Simulation summary

formula & symmetry & case & theory & mean atomic volume [Å3/atom] & measured \\
\hline
tetragonal Pt$_2$AgGa & P4/mmm, #123 & - & DFT (PBEsol) & 15.1 & - \\
rhombohedral SrTiO$_3$ & R$\bar{3}$, #148 & - & SOGGA & 13.0 & SrTiO3 (Pm-3m): volume = 11.85 Å³/atom (diffraction) \\
trigonal Sn$_3$S$_5$Se & P31m, #157 & -1.5% biaxial strain in the (0001) plane & HSE06+D3(BJ) & 21.9 & - \\
cinnabar-type CdTe & - & -0.5% uniaxial strain along [1-100] & Stillinger-Weber (force field) & 32.4 & unstrained CdTe (F-43m): volume = 34.01 Å³/atom (diffraction) \\
monoclinic Nb$_8$Ag$_3$Pd & C2/m, #12 & - & r²SCAN+SOC & 17.4 & - \\
La3Y3Zn3AlGa2 & Imm2 & - & vdW-DF & 26.2 & - \\
cubic ScMnCo$_4$ & F$\bar{4}$3m, #216 & - & DFT (PBEsol) & 12.4 & - \\
tetragonal Y$_2$LaCu & P4mm, #99 & - & HSE06 hybrid DFT & 29.3 & - \\
rhombohedral Ga$_3$AsSe$_3$Te$_3$ & R3m, #160 & - & r²SCAN+D3(BJ) & 24.5 & - \\
tetragonal Ge$_5$Si & I$\bar{4}$m2, #119 & +1.6% biaxial strain in the (001) plane & Tersoff (force field) & 22.6 & - \\
rhombohedral Li$_4$AgCl$_5$ & R3m, #160 & -2% uniaxial strain along [1-100] & r²SCAN+D4 & 21.1 & - \\
K2AsOF5 & I4mm & - & r²SCAN+D4 & 15.1 & - \\